{"formula": "Nb5V5Pd2", "sg": "Pmmm", "case": "1:1 superlattice", "xc": "PBEsol", "volume [Å³ per atom]": 15}
{"formula": "TaTiMn4B2", "sg": "Amm2", "case": "1:1 superlattice", "xc": "PBEsol", "volume [Å³ per atom]": 11}
{"formula": "Cr4CoNiB4", "sg": "Pmmn", "case": "2:2 superlattice", "xc": "MACE-MPA-0 (machine-learned potential)", "volume [Å³ per atom]": 9}
{"formula": "CsCu2Cl2I", "sg": "P21/m", "xc": "r2SCAN", "volume [Å³ per atom]": 29}
{"formula": "rock-salt tantalum(IV) carbide", "expt.": "volume = 11.04 Å³/atom (diffraction)", "xc": "LDA", "volume [Å³ per atom]": 11}
{"formula": "MnFeCo2Si2", "sg": "Pmc21", "case": "1:1 superlattice", "xc": "PBEsol", "volume [Å³ per atom]": 11}
{"formula": "Ti2TaVN2", "sg": "P4mm", "xc": "r2SCAN", "volume [Å³ per atom]": 12}
{"formula": "Mn2CoGa", "sg": "F-43m", "xc": "r2SCAN", "remark": "doubtful: the run may have ended in a false, metastable or unconverged electronic or spin state", "volume [Å³ per atom]": 13}
{"formula": "BaLa2Co", "sg": "R3m", "xc": "r2SCAN+rVV10", "volume [Å³ per atom]": 36}
{"formula": "ordered KAlSe0.5S1.5", "sg": "Cm", "xc": "PET-OMAD-S+D3(BJ) (machine-learned potential)", "volume [Å³ per atom]": 20}
{"formula": "Fe2Ni5Pd5", "sg": "Pmmm", "case": "1:1 superlattice", "xc": "PBEsol", "volume [Å³ per atom]": 12}
{"formula": "ordered Zr0.5Hf0.5Si", "sg": "Pmn21", "xc": "PET-MAD-S 1.6 (machine-learned potential)", "volume [Å³ per atom]": 17}
{"formula": "ordered Ba0.5Sr0.5Se2Te", "sg": "P21", "case": "2:2 superlattice", "xc": "MACE-MPA-0 (machine-learned potential)", "volume [Å³ per atom]": 30}
{"formula": "MgAg2SnTe4", "sg": "P-42m", "xc": "PBEsol", "volume [Å³ per atom]": 33}
{"formula": "NbMo2Al", "sg": "P4/mmm", "xc": "PET-MAD-S 1.6 (machine-learned potential)", "volume [Å³ per atom]": 16}
{"formula": "Zr2Mn2GaGeC2", "sg": "P3m1", "case": "2 + 2 superlattice", "xc": "PBEsol", "volume [Å³ per atom]": 13}
{"formula": "CoNiSn", "sg": "Cmcm", "expt.": "CoNiSn (P63/mmc): volume = 12.76 Å³/atom (diffraction)", "xc": "MACE-MPA-0 (machine-learned potential)", "volume [Å³ per atom]": 14}
{"formula": "PtMg3", "sg": "Pm-3m", "expt.": "PtMg3 (P63/mmc): volume = 18.87 Å³/atom (diffraction)", "xc": "PBEsol", "volume [Å³ per atom]": 18}
{"formula": "InAlNSb", "sg": "P-4m2", "xc": "PET-OMat-S (machine-learned potential)", "volume [Å³ per atom]": 21}
{"formula": "RhPt2AlGa", "sg": "Cmmm", "case": "2:2 superlattice", "xc": "PBEsol", "volume [Å³ per atom]": 14}
{"formula": "ordered Hf0.5Ti0.5Te2", "sg": "P2/m", "xc": "r2SCAN+D3(BJ)", "volume [Å³ per atom]": 29}
{"formula": "Zr3GaC", "sg": "Cmcm", "xc": "SevenNet-0 (machine-learned potential)", "volume [Å³ per atom]": 18}
{"formula": "IrSnPb", "sg": "P4/mmm", "case": "2:2 superlattice", "xc": "PET-OMAD-S (machine-learned potential)", "volume [Å³ per atom]": 23}
{"formula": "TaRhCuPt3", "sg": "R3m", "xc": "PBEsol", "volume [Å³ per atom]": 15}
{"formula": "Ta5VAu2", "sg": "P-4m2", "xc": "PET-OMat-S (machine-learned potential)", "volume [Å³ per atom]": 17}
{"formula": "BaAuGa", "sg": "Pnma", "xc": "PET-MAD-S 1.6 (machine-learned potential)", "volume [Å³ per atom]": 26}
{"formula": "ScCoBC", "sg": "Pmm2", "case": "3 + 3 superlattice", "xc": "PBEsol", "volume [Å³ per atom]": 11}
{"formula": "ordered SrNiCuSi0.5Ge0.5", "sg": "P3m1", "case": "2:2 superlattice", "xc": "r2SCAN", "volume [Å³ per atom]": 19}
{"formula": "Fe3Ge", "sg": "Pm-3n", "expt.": "Fe3Ge (P63/mmc): volume = 12.21 Å³/atom (diffraction)", "xc": "LDA", "volume [Å³ per atom]": 11}
{"formula": "TiTaCu", "sg": "P4/nmm", "xc": "PBEsol", "volume [Å³ per atom]": 15}
{"formula": "Nb2Pd3Pt3", "sg": "Pmmm", "case": "1:1 superlattice", "xc": "r2SCAN", "volume [Å³ per atom]": 15}
{"formula": "ordered YIn0.5Ga0.5CO", "sg": "P3m1", "case": "1:1 superlattice", "xc": "MACE-MPA-0 (machine-learned potential)", "volume [Å³ per atom]": 15}